| compound | symmetry | case | lab value | theory | remark | result |
|---|---|---|---|---|---|---|
| chromium(III) chloride | R-3c | with the lattice vectors of MoCl3 | unstrained CrCl3 (phase not stated): band gap = 3.0 eV (bulk) | hybrid DFT (HSE06) | - | theoretical E_g 2.9 eV |
| CaCu2C2 (calcium copper carbide) | Fddd | - | - | r2SCAN+SOC | - | formation energy per atom 0.6 eV/atom |
| FeCuN (iron copper nitride) | P4/nmm | pressure: 12 GPa | - | DFT (r2SCAN) | - | lattice parameter a 2.785 angstrom; c 7.474 angstrom; calculated density 7.641 g cm⁻³; mean NN distance 1.950 angstrom; smallest first-neighbour distance of iron 1.969 angstrom; first-shell Fe bond distance (max.) 2.144 angstrom |
| Cs2Li4AsSb | Pmm2 | - | - | DFT (PBEsol) | without LO-TO splitting | highest optical phonon frequency at Γ 433 cm^-1 |
| L12 zirconium trialuminide | - | - | ZrAl3 (I4/mmm): volume = 17.34 Å³/atom (diffraction) | r2SCAN+SOC | - | volume 17 Å3/atom |
| AlBAsSb | Pmm2 | - | - | BEEF-vdW | - | lowest optical-branch frequency at the BZ center (negative for an imaginary mode) 84.30 cm^-1 |
| LaAgOSe | P4/nmm | +1% uniaxial strain along [001] | - | MACE-MPA-0 (machine-learned potential) | - | lowest optical-branch frequency at the BZ center (negative for an imaginary mode) 38.43 cm^-1 |
| CsLiSe (cesium lithium selenide) | P4_2/mmc | - | - | DFT (PBEsol) | - | elastic stiffness coefficient c44 -124.1 GPa |
| BaPb3Ga4O10 (barium lead gallium oxide) | P1 | - | - | DFT (PBEsol) | - | G_H 28.89 GPa; Young's modulus E in the Hill approximation 75.10 GPa; Poisson's ratio (Hill) 0.300; longitudinal wave speed c_L in a polycrystal 3.736 km s⁻¹; aggregate shear-wave velocity V_S 1.998 km s⁻¹ |
| NaLiAu2F8 (sodium lithium gold fluoride) | C2/m | under biaxial strain of +3.6% in the (001) plane | - | SevenNet-0 (machine-learned potential) | - | volume 16 Å3/atom |
| YScN2 (yttrium scandium nitride) | C2/m | - | - | DFT (PBEsol) | - | formation energy per atom -1.9 eV/atom |
| SrTiPt2Ga intermetallic | I-4m2 | under biaxial strain of -1.5% in the (001) plane | - | HISS | without LO-TO splitting | highest optical phonon frequency at Γ 244 cm^-1 |